Calculated properties

In the lab, NaCl (Fm-3m) shows a formation enthalpy of -411 kJ/mol, or -2.13 eV/atom (298 K, thermochemical table). According to rev-vdW-DF2, NaCl has a formation energy from the elements of -1.97 eV atom⁻¹.

At the r²SCAN+D3(BJ)-ATM level, Ti2S3Se (C2/m) shows a formation energy from the elements of -1.52 eV atom⁻¹.